First-principles data

We ran r2SCAN on ordered Sr$_{0.5}$Ca$_{0.5}$Sb$_{2}$ [P$\bar{1}$, No. 2] (+1% biaxial strain in the (001) plane) (remark: doubtful: two programs disagree under PBEsol) and found that its longest center-to-vertex distance in the Ca coordination polyhedron is 4.203 Å.
When GaAl$_{5}$N$_{4}$P$_{2}$ [P3m1, No. 156] (at 4.5 GPa) is calculated with rMS-RPBEl, the computed E$_{gap}$ is 0.00 eV.
We ran LDA on NaRuF6 [R-3] (-1% biaxial strain in the (0001) plane) and found that its largest local spin magnetic moment μ$_{spin}$ is 2.030 Bohr magnetons.
We ran HSE06 on MgHg$_{3}$SeTe$_{3}$ [R3m, No. 160] and found that its mean atomic volume is 33.4 Å³/atom.
When CuAl2-type Ta2Ni [I4/mcm] (-1.5% biaxial strain in the (001) plane) is calculated with PBEsol (remark: without LO-TO splitting), the highest-frequency Γ mode without LO–TO splitting is 333 cm^-1.
We ran LDA on CaSnO3 [Imma] (remark: doubtful: it includes the strain energy of another functional's geometry) and found that its formation enthalpy is -2.60 eV/atom.
When the Mn-Fe-Ni compound Mn$_{4}$Fe$_{3}$Ni [P4/mmm, No. 123] is calculated with PBEsol, the magnetization M is 1.67 μB per atom.
When SnGeSi$_{4}$ [P3m1, No. 156] (-1.6% uniaxial strain along [0001]) is calculated with HSE06 (remark: doubtful), the computed smallest direct gap is 0.420 eV.
We ran PET-MAD-S 1.6+D3(BJ) (machine-learned potential) on La2SeF2Cl2 [R-3m] (+2.4% uniaxial strain along [1-100]) and found that its lowest optical-branch frequency at the BZ center (negative for an imaginary mode) is 51.26 cm^-1.
When Pb2CdSTe2 [P-3m1] is calculated with SCAN, the electron band mass is 0.20 m_0.
We ran PET-MAD-S 1.6 (machine-learned potential) on BaTiF$_{6}$ (barium hexafluorotitanate) [Fm$\bar{3}$m, No. 225] (remark: without LO-TO splitting) and found that its highest-frequency Γ mode without LO–TO splitting is 637 cm^-1.
When Na2MgZnAs2 [P-4m2] is calculated with GAM, the lowest optical-branch frequency at the BZ center (negative for an imaginary mode) is 43.02 cm^-1.
When Ba3Al3Ge2SbO14 [P321] is calculated with r²SCAN-L (remark: doubtful), the reciprocal of the direction-averaged inverse hole effective mass is 4.284 m_0.
When AgAlTe2 [I-42d] (+1.6% uniaxial strain along [110]) is calculated with PET-OMAD-S (machine-learned potential), the mean atomic volume is 30.1 Å³/atom. Measurements on unstrained AgAlTe2 (I-42d) find a volume of 29.31 Å³/atom (diffraction).
When the potassium thallium sulfide KTlS$_{5}$ [Cm, No. 8] is calculated with DD-PBE0, the computed E$_{gap}$ is 2.77 eV.
When HfTaCSb [P6$_{3}$mc, No. 186] is calculated with HSE06, the mean atomic volume is 16.4 Å³/atom.
When MgPb2SnTe2S2 [P2/m] is calculated with LDA, the mean atomic volume is 26.6 Å³/atom.
We ran MACE-MPA-0+D3(BJ) (machine-learned potential) on AgInSnTe$_{3}$Se [P1, No. 1] and found that its polycrystalline shear wave velocity is 1.435 km s⁻¹ and its Debye temperature from elastic constants is 150.8 K.
We ran PBEsol on the copper germanide Cu$_{5}$Ge [P2/m, No. 10] and found that its near-Fermi-level density of states (DOS, window half-width ≈ 0.4 eV) is 0.309 states/eV per atom.
We ran PBEsol on chalcopyrite silver aluminium selenide (at 2 GPa) (remark: without LO-TO splitting) and found that its highest-frequency Γ mode without LO–TO splitting is 365 cm^-1.
When the zinc tin oxide ZnSn$_{3}$O$_{4}$ [Pmm2, No. 25] is calculated with rVV10 (remark: without LO-TO splitting), the highest-frequency Γ mode without LO–TO splitting is 509 cm^-1.
When Mg3CdSSeTe2 [Cm] (at 2 GPa) is calculated with TASK, the computed E$_{gap}$ is 3.24 eV.
When the Ti-Co-Pd compound Ti$_{4}$CoPd [P4/mmm, No. 123] is calculated with OFR2, the magnetization M is 0.08 μB per atom.
When La$_{3}$PS$_{2}$ [Immm, No. 71] is calculated with MS1, the near-Fermi-level density of states (DOS, window half-width ≈ 0.2 eV) is 0.413 states/eV per atom.
When Hg$_{2}$Zn$_{3}$S$_{3}$Se$_{2}$ [R3m, No. 160] is calculated with HISS+SOC, the computed smallest direct gap is 1.220 eV and the reciprocal of the direction-averaged inverse hole effective mass is 0.300 m_0.
We ran SevenNet-0 (machine-learned potential) on the V-Pd-Au compound VPd$_{2}$Au [P4/mmm, No. 123] (+0.75% uniaxial strain along [100]) and found that its mean atomic volume is 15.4 Å³/atom.
We ran mBEEF on the V-Al compound V$_{3}$Al [Pm$\bar{3}$n, No. 223] (remark: doubtful) and found that its mean atomic volume is 13.6 Å³/atom.
We ran PBEsol on the yttrium scandium aluminum nitride Y$_{2}$ScAlN$_{4}$ [Pmmm, No. 47] and found that its mean atomic volume is 12.4 Å³/atom.
We ran r2SCAN on the Nb-In compound Nb$_{5}$In [P$\bar{6}$2m, No. 189] (on the lattice of Zr5In) and found that its (ρλ)_c is 9.906 10⁻¹⁶ Ω m².
When the Ta-Ir-Au-Ni compound TaIrAuNi [I$\bar{4}$m2, No. 119] is calculated with LDA (remark: doubtful: it includes the strain energy of another functional's geometry), the formation enthalpy is -0.30 eV/atom.
When Sr$_{2}$Au$_{2}$CoO$_{2}$S$_{2}$ [I4/mmm, No. 139] is calculated with r2SCAN, the mean atomic volume is 17.0 Å³/atom.
We ran PET-MAD-S 1.6 (machine-learned potential) on ScZrSi2As2 [P4mm] and found that its formation enthalpy is -0.75 eV/atom.